Calculations on a (001) slab of orthorhombic NiGe (5.7 Å thick film) with DFT (LDA) yield a density of states within about 0.2 eV of the Fermi energy of 0.552 states/eV per atom.
With DFT-PBEsol, we obtain for a (100) slab of Ni3Co2Fe (C2/m) (4.0 Å thick film) a magnetization M of 1.41 μB/atom.
In experiments on Cu (Fm-3m), the work function is 4.8 eV (photoelectric). Calculations on a (0001) slab of hcp Cu (8.2 Å thick film) with DFT-PBEsol yield a WF of 4.91 eV.
With r²SCAN+D3(BJ)-ATM, we obtain for a 2D form of HAlS2 an average in-plane Young's modulus Y_2D of 86.66 N/m.
With PET-MAD-S 1.6 (machine-learned potential), we obtain for a sheet of rhombohedral Sb2Se3 (R-3m) (1 layer) (remark: doubtful: it includes the strain energy of another functional's geometry) an E_f of -0.25 eV/atom.
As measured, PdSe2 (puckered pentagonal layered, Pbca) has a work function of 4.88 eV (film, 20 layers, Kelvin probe force microscopy). Calculations on the (001) surface of PdSe2 (Pa-3) (12.5 Å film) with DFT-PBE yield a WF of 4.93 eV.
Experiment gives MoSSe (P3m1) a band gap of 1.96 eV (film, 1 layer, 13 K, scanning tunnelling spectroscopy). Calculations on a neutral Se vacancy (site 3 of 4) in MoSSe (P3m1) (cell size N_atoms = 36) with HSE06@PBE yield a calculated largest energy gap near the Fermi level of 0.840 eV and a calculated ε(lowest unoccupied) − ε(highest occupied) of 0.840 eV.
Measurements on Cd2CaSb2 (P-3m1) find a = 4.649, c = 7.597 Å (diffraction). Calculations on Cd2CaSb2 (P-3m1) with DFT-PBEsol yield an a-axis lattice constant of 4.642 Å and a unit-cell parameter c of 7.495 Å.
With DFT-PBEsol, we obtain for a neutral Si vacancy (site 1 of 3) in Si5C (I-4m2) (30-atom supercell, Si-rich conditions) a defect formation enthalpy ΔH_f of 0.52 eV.
Calculations on a (110) slab of RuAl2 (Fm-3m) (4.1 Å thick film) with optB88-vdW (remark: doubtful: it includes the strain energy of another functional's geometry) yield a γ_surf of 1.57 J m⁻².
As measured, the (110) surface of ZnTe (F-43m) has an ionisation energy of 5.76 eV ((110) face). With DFT-PBEsol, we obtain for a (110) slab of ZnTe (F-43m) (4.3 Å thick film) an IP of 5.36 eV.
With DFT-PBE, we obtain for the (10-11) surface of BaCd2Sb2 (P-3m1) (3.7 Å film) an IP of 3.93 eV.
Experiment gives undoped Rb2SnCl6 (Fm-3m) an optical gap of 4.42 eV (powder, diffuse reflectance). Calculations on Bi substituting for Sn in vacancy-ordered double perovskite Rb2SnCl6 (Fm-3m) (1 in 4) with DFT-PBE yield a calculated largest energy gap near the Fermi level of 2.056 eV and a calculated ε(lowest unoccupied) − ε(highest occupied) of 0.100 eV.
Calculations on a neutral Te vacancy (site 3 of 7) in GeBi3SbTe7 (P3m1) (cell size N_atoms = 36) with r²SCAN+rVV10 yield an average outward relaxation of the first-neighbor shell around the defect of -0.156 Å and a maximum change in position of a host atom of 0.331 Å.
Calculations on the (100) surface of Ga3As2Bi (I-4m2) (4.2 Å film) with DFT-PBE yield a γ_surf of 0.34 J m⁻².
Calculations on a neutral Sn-on-Si antisite (site 2 of 2) in SnSiGe2 (R3m) (32-atom cell) with DFT-PBEsol yield an average outward relaxation of the first-neighbor shell around the defect of 0.146 Å and a maximum change in position of a host atom of 0.150 Å.